Calculated properties

Task: estimate the r²SCAN result for Mo₃Nb₂HfN₆ in P3m1, #156 (ε_[11̄00] = -1.5%, uniaxial).
Answer: cell volume per atom 10.5 A^3/atom

Q: What does PBE+D2 give for alpha-MgCl2 in R-3m (+2.4% biaxial strain in the (0001) plane)?
A: The cell volume per atom is 23.5 A^3/atom.
In experiments on unstrained MgCl2 (R-3m), the volume is 21.88 Å³/atom (diffraction).

Task: estimate the optB88-vdW result for MgCdTe2 in P3m1 (at 4 GPa).
Answer: cell volume per atom 32.3 A^3/atom

Q: What does GGA-PBE give for SrCaTi2O6 in Cmcm?
A: The cell volume per atom is 11.8 A^3/atom.

Q: What does DFT-LDA give for body-centered cubic vanadium?
A: The cell volume per atom is 12.6 A^3/atom.
Experimentally, V (Im-3m) has a volume of 13.85 Å³/atom (diffraction).

Q: What does r²SCAN give for TiCdCu₂S₄ in I4̄2m, #121?
A: The cell volume per atom is 20.1 A^3/atom.

Q: What does r²SCAN give for Hg2AuBi in F-43m?
A: The cell volume per atom is 24.1 A^3/atom.

Task: estimate the SevenNet-0 (machine-learned potential) result for AuIr in Pm3̄m, #221.
Answer: cell volume per atom 16.2 A^3/atom